| formula | symmetry | functional | volume [Å³ per atom] | experimental value |
|---|---|---|---|---|
| ilmenite-type cadmium metastannate | - | PBEsol | 13 | - |
| K4CdAsP | R3m | r²SCAN+D3(BJ)-ATM | 36 | - |
| ScGaAlInO6 | R3 | MACE-MPA-0 (machine-learned potential) | 11 | - |
| rutile-type ruthenium dioxide | - | PBEsol | 10 | volume 10.46 Å³/atom (diffraction) |
| AlBNSb | P-6m2 | PET-MAD-S 1.6+D3(BJ) (machine-learned potential) | 18 | - |
| gallium aluminum nitride GaAlN2 | P3m1 | PET-OMat-S (machine-learned potential) | 11 | - |
| Pb4Te2SSe | Pmmm | r2SCAN | 32 | - |
| TiSiGe | P2/c | r2SCAN | 15 | - |
| Li4GeO4 (lithium orthogermanate) | Cmcm | LDA | 9 | volume 9.60 Å³/atom (diffraction) |
| Al4Sb3N | P-43m | MACE-MPA-0 (machine-learned potential) | 23 | - |
| Co3Ge2 | P-6m2 | PBE | 13 | - |
| Ta2NbPC2 | Pm | r2SCAN | 14 | - |
| Ni (nickel) | - | PBE | 11 | volume 10.94 Å³/atom (diffraction) |
| spinel ZnCr2Se4 | - | PBE | 21 | - |
| CrCdSTe | P3m1 | PBEsol | 21 | - |
| Zr4CN3 | C2/m | PET-OMAD-S (machine-learned potential) | 12 | - |